Calculated properties

Li2MnSnSe4 (space group I-4) (-1.5% biaxial strain in the (110) plane) was studied in r2SCAN meta-GGA, where its largest atomic spin magnetic moment equals 4.359 Bohr magnetons, its strain energy Es equals 2.174 meV per atom and its average of the two in-plane principal stresses (tension taken as positive) equals -0.853 GPa.
Within MACE-MPA-0 (machine-learned potential), GdScP2 (space group No. 166) is found to have a GH of 63.55 GPa, a Young's modulus (Voigt–Reuss–Hill average) of 153.3 GPa, a single-crystal elastic constant C11 of 171.3 GPa, a single-crystal elastic constant C12 of 41.68 GPa, a single-crystal elastic constant C13 of 51.19 GPa and a single-crystal elastic constant C33 of 153.0 GPa.
RbLiHgTe2 (space group No. 119) was studied in DFT-LDA, where its single-crystal elastic constant C13 equals 15.94 GPa, its single-crystal elastic constant C33 equals 40.56 GPa, its single-crystal elastic constant C44 equals 8.90 GPa, its Poisson's ratio (Hill) equals 0.300, its polycrystalline longitudinal sound velocity equals 2.587 km s⁻¹ and its transverse acoustic velocity vT in polycrystalline form equals 1.383 km s⁻¹.
Within DFT-LDA, Ta2Rh2In (space group I4/mmm) is found to have an E_form of -0.41 eV/atom.
1T-HfTe2 (space group P-3m1) was studied in r2SCAN+D3(BJ), where its volume per atom equals 30.7 Å³ per atom.
MgHgZnSe3 (space group No. 44) (on the lattice of MgHgZnS3) was studied in r2SCAN meta-GGA, where its theoretical energy band gap equals 1.51 eV.
Within BEEF-vdW, Au2CuIn4 (space group No. 166) is found to have a density of electronic states g(E) within roughly 0.2 eV on either side of the Fermi level of 0.425 states/eV per atom.
Within HSE06 hybrid DFT, Ca2IrGaO6 (space group No. 12) (+1.5% biaxial strain in the (010) plane, other dimensions held) is found to have a magnetic moment of 0.20 μB per atom.
Within DFT-LDA, LiCoCl3 (space group Cmc21) (spins ferromagnetic) is found to have a magnetic moment of 0.60 μB per atom.
Mn5Rh (space group No. 65) was studied in MACE-MPA-0 (machine-learned potential), where its E_form equals -0.07 eV/atom.
TiNiAl6 (space group C2/m) (C2/m order with 83% unlike pairs) was studied in DFT-LDA (remark: doubtful: it includes the strain energy of another functional's geometry), where its E_form equals -0.27 eV/atom.
Within HSE06 hybrid DFT, LiGaO2 (space group No. 166) is found to have a theoretical energy band gap of 4.39 eV. As measured, LiGaO2 (Pna21) has an optical gap of 5.6 eV (at an unstated temperature, on a sample made by ion exchange).
Al2Si2O7 (space group P21/c) was studied in DFT (PBEsol), where its GH equals 79.75 GPa, its Young's modulus (Voigt–Reuss–Hill average) equals 200.9 GPa, its Poisson's ratio (Hill) equals 0.260, its polycrystalline longitudinal sound velocity equals 8.760 km s⁻¹ and its transverse acoustic velocity vT in polycrystalline form equals 4.991 km s⁻¹.
CaPb2Nb3O9 (space group P-3m1) was studied in r2SCAN meta-GGA, where its E_form equals -2.49 eV/atom.
AgC2N3 (space group No. 62) was studied in M06-HF, where its theoretical energy band gap equals 10.57 eV.
Within r2SCAN meta-GGA, Ti4Ru2NiAl9 (space group P4mm) is found to have a theoretical energy band gap of 0.00 eV.
Pt5Ag (space group No. 123) (-0.8% biaxial strain in the (100) plane) was studied in DFT (PBEsol), where its volume per atom equals 15.1 Å³ per atom.
Within DFT (PBEsol), Au6InSn2 (space group No. 12) is found to have an E_form of -0.11 eV/atom.
Ta2Nb2VN5 (space group P-6m2) (-3% biaxial strain in the (0001) plane) was studied in PET-OMAD-S (machine-learned potential), where its volume per atom equals 9.8 Å³ per atom.
InBiS2 (space group R-3m) (+2.4% biaxial strain in the (0001) plane) was studied in r2SCAN meta-GGA, where its a-axis length equals 3.843 angstrom, its c-axis length equals 25.16 angstrom, its ρ equals 6.005 g/cc, its average nearest-neighbor distance equals 2.669 angstrom, its d_min(Bi–first shell) equals 2.773 angstrom and its longest Bi–neighbour distance in the first coordination sphere equals 2.773 angstrom.
Within M06-SX, AgGaSe2 (space group P42/m) (on the lattice of AuGaSe2) is found to have a theoretical energy band gap of 3.57 eV. In experiments on unstrained AgGaSe2 (I-42d), the band gap is 1.83 eV.
NaLaTi2O6 (space group No. 123) was studied in HSE03, where its theoretical lowest direct band-gap energy E_dir equals 3.360 eV.
Within DFT (PBEsol), ZrRuMnAl (space group No. 216) is found to have a volume per atom of 14.8 Å³ per atom.
Within DFT-LDA, Nb4ZrSTe9 (space group No. 8) is found to have a density of electronic states g(E) within roughly 0.4 eV on either side of the Fermi level of 0.452 states/eV per atom.